Computed values

- I (Fmmm): r2SCAN+D3(BJ) V/N 42.0 Å³/atom [experiment: I (Cmce): volume = 41.15 Å³/atom (100 K, diffraction)]
- Fe2Ni (Fd-3m): PBE (remark: doubtful) mean nearest-neighbour distance 2.449 Å
- InS, sheet, +6% biaxial strain in its plane: HSE06@PBE computed Eg (direct) 1.755 eV
- Ti3Sb (Pm-3n): PET-OMat-S (machine-learned potential) ΔEf -0.38 eV atom⁻¹